DFT results

Q: What does r2SCAN give for the (0001) surface plane of Hg₃Ti₆N₄ (space group P6₃/mmc, No. 194)?
A: The work function Φ is 4.57 eV.

Task: estimate the r2SCAN result for Cs₈(NO₂)(N₃)₇ (space group Pmm2, No. 25).
Answer: elastic shear modulus 6 GPa and modulus of elasticity 17 GPa

Q: What does r2SCAN give for ScRhZrRuTe₂ (space group R3m, No. 160)?
A: The enthalpy of formation is -1.00 eV/atom.

Q: What does r²SCANh give for Zn₁₅PtTi₁₆O₄₈ (space group P1, No. 1)?
A: The theoretical energy gap is 2.24 eV.

Task: estimate the r2SCAN result for the (0001) surface plane of Sc₂Zr₃Hg₄B₈ (space group R-3m, No. 166).
Answer: work function Φ 4.40 eV

Q: What does HSE06 give for CuMn₁₅Se₁₅Br (space group Cm, No. 8)?
A: The enthalpy of formation is -1.02 eV/atom.

Task: estimate the a learned potential, on a structure that the potential relaxed and DFT didn't result for Hf₉GaGe₄ (space group I4/mcm, No. 140).
Answer: V_MLIP (MLIP-relaxed geometry, not DFT-relaxed) 19.23 Å^3/atom, energy of formation ΔEf from a machine-learned interatomic potential at the geometry optimized with that potential rather than DFT -0.671 eV/atom and ΔE_MLIP vs. competing phases (MLIP-relaxed, not DFT-relaxed) 36 meV/atom

Task: estimate the r2SCAN result for the (102) surface plane of Cs₁₃LiMgGe₁₆ (space group P2₁/c, No. 14).
Answer: ionization energy 1.68 eV

Q: What does PBEsol give for Cs₂AuTl₂In₄ (space group I4/mmm, No. 139)?
A: The enthalpy of formation is -0.17 eV/atom.

Q: What does r2SCAN give for Co₂Pt (space group C2/m, No. 12)?
A: The max. atomic moment is 2.05 Bohr magnetons, the magnetization is 1.27 T, the absolute value of the spin polarization at EF is 52 % and the energetic preference for ferromagnetism over the lowest-lying alternative ordering is 21 meV per magnetic atom.

Q: What does r²SCAN+U ΔSCF, scaled to measurement give for Sr₃Mg₄ON₄ (space group R-3m, No. 166)?
A: The estimated E_abs (Ce³⁺, lowest 4f→5d) is 1.95 eV.

Task: estimate the PBEsol result for LaCu2In (space group Fm-3m).
Answer: B0 84 GPa

Task: estimate the r2SCAN result for the (100) surface plane of La₃IrO₆ (space group P2₁/c, No. 14).
Answer: specific surface energy 1.01 J/m^2

Task: estimate the HSE06+D3 result for WMoSe₃S (space group P-3m1, No. 164).
Answer: enthalpy of formation -0.74 eV/atom

Q: What does r2SCAN give for Ni₃Pt₈Be (space group P-3m1, No. 164)?
A: The atomic volume is 13.9 Å^3/atom.

Task: estimate the r2SCAN result for the (01-18) surface plane of Lu₂Mg₂NiCuBi₄ (space group R3m, No. 160) (remark: on the second side of (01−18), next to Lu and Ni).
Answer: E_ads(dissociated H₂, adjacent fragments, r2SCAN) -0.66 eV

Task: estimate the r²SCAN+U result for Ti5IrO12 (space group Cmmm).
Answer: atomic volume 10.5 Å^3/atom

Task: estimate the r²SCAN+D4 result for Cu₂AuTe₃ (space group Cmcm, No. 63).
Answer: sliding barrier ΔE_slide 3.30 meV/Å^2 and sliding energy barrier (higher value if there are two interlayer gaps) 3.30 meV/Å^2

Q: What does HSE06 give for Bi₇Ni₄AsO₂₄ (space group P2/c, No. 13)?
A: The theoretical energy gap is 0.85 eV.

Q: What does HSE06 give for ZnBe2SeS2 (space group Cmc21)?
A: The theoretical minimum vertical gap between the valence and conduction bands is 4.52 eV.

Task: estimate the r2SCAN result for the (110) surface of Ca3Pt4Ge13 (space group Pm-3n) (another cut) (remark: perhaps lowered by a distortion).
Answer: specific surface energy 0.63 J/m^2

Q: What does HSE06 give for CaAl3BO7 (space group P21/c)?
A: The net magnetic moment μ is 0.00 μ_B/atom.

Q: What does PBEsol give for Be₂BPN₄ (space group I-4, No. 82)?
A: The enthalpy of formation is -1.17 eV/atom.

Q: What does r2SCAN give for orthorhombic SrIrO₃?
A: The B0 is 189 GPa.
Experimentally, it has a bulk modulus of 187.1 GPa.

Task: estimate the r2SCAN result for CuOsO₄ (space group I4₁md, No. 109).
Answer: elastic shear modulus 54 GPa and modulus of elasticity 147 GPa

Q: What does r2SCAN give for the (10-2) surface plane of WO₃ (space group Pbcm, No. 57) (remark: perhaps lowered by a distortion)?
A: The specific surface energy is 1.46 J/m^2.

Q: What does RPBE against the same mixture give for Zr₃Pt₃Sb₄ (space group I-43d, No. 220) (compare: mixture)?
A: The RPBE energy relative to the mixture of competing phases is 62 meV/atom.

Q: What does r²SCAN+rVV10 give for Ba3GeO (space group Pnma)?
A: The crystal density is 5.45 g/cm^3, the decomposition energy ΔEd (compound minus competing phases) is -34 meV/atom and the E_coh is 4.28 eV/atom.

Task: estimate the r2SCAN result for Ca₃N₂ (space group C2/m, No. 12).
Answer: atomic volume 17.1 Å^3/atom

Q: What does r2SCAN give for CaCoRuSi₂ (space group Cmme, No. 67)?
A: The crystal density is 5.35 g/cm^3, the decomposition energy ΔEd (compound minus competing phases) is 17 meV/atom, the E_coh is 5.14 eV/atom and the D(EF) is 0.54 per eV per atom.

Task: estimate the r2SCAN result for Ni₂SbTe (space group P-3m1, No. 164).
Answer: B0 114 GPa

Q: What does r2SCAN give for the (211) surface plane of RhPdIn₂ (space group Fm-3m, No. 225)?
A: The work function Φ is 4.40 eV.